DFT results

rhombohedral RhCo (R-3m, no. 166) (+3% (0001) biaxial strain) was studied in DFT-PBE, where its atomic volume equals 13.4 Å³/atom.
hexagonal LaRu3Si2 (P6/mmm, no. 191) ((0001)-plane biaxial strain: +4.5%, cell clamped out of plane) was studied in DFT (r2SCAN), where its density of states within about 0.2 eV of the Fermi energy equals 0.837 states/eV per atom.
Within hybrid DFT (HSE06), SrCaPCl (P4/mmm) is found to have a calculated electronic band gap of 0.78 eV.
orthorhombic RuB2 (uniaxial strain ε = +2% along [001]) was studied in AM05, where its density of states within about 0.2 eV of the Fermi energy equals 0.218 states/eV per atom.
tetragonal BeCd3O4 (I-42m, no. 121) was studied in PET-OMat-S (machine-learned potential), where its GH equals 32.00 GPa, its polycrystalline Young's modulus (Hill) equals 87.72 GPa, its elastic stiffness c11 equals 141.2 GPa, its elastic stiffness c12 equals 100.4 GPa, its elastic stiffness c13 equals 100.5 GPa and its elastic stiffness c33 equals 132.8 GPa.
CsHgBr3 (Pm-3m) was studied in PET-MAD-S 1.6 (machine-learned potential), where its atomic volume equals 35.0 Å³/atom. When it is measured, the volume is 38.42 Å³/atom (diffraction).
monoclinic AgCu5Sn2 (Pm, no. 6) (+1% (010) biaxial strain) was studied in DFT-PBEsol, where its strain energy equals 0.913 meV per atom and its direction-averaged in-plane stress σip (positive for tension) equals 1.228 GPa.
Within PET-MAD-S 1.6 (machine-learned potential), hexagonal Mg17La2 (P63/mmc, no. 194) (-2% (11-20) biaxial strain) is found to have an atomic volume of 23.8 Å³/atom. In the lab, unstrained Mg17La2 (P63/mmc) shows a volume of 25.05 Å³/atom (diffraction).
orthorhombic Cd3ZnTe2Se2 (Amm2, no. 38) (uniaxial strain ε = -3.6% along [001]) was studied in HSE06@PBE, where its calculated smallest direct gap equals 1.254 eV.
Within MS2, hexagonal RbH (P63/mmc, no. 194) is found to have an atomic volume of 32.7 Å³/atom. Experimentally, RbH (Fm-3m) has a volume of 27.35 Å³/atom (298 K, diffraction).
B1 KF (uniaxial strain ε = -2% along [001]) was studied in PBE+D3(BJ), where its static k value equals 5.8. In the lab, unstrained KF (NaCl structure, Fm-3m) shows a static permittivity of 5.58 (350 K).
Within DFT (r2SCAN), trigonal MgAl2SiO6 (P-3m1, no. 164) (+1.5% (0001) biaxial strain) is found to have an average electron effective mass of 0.46 m0.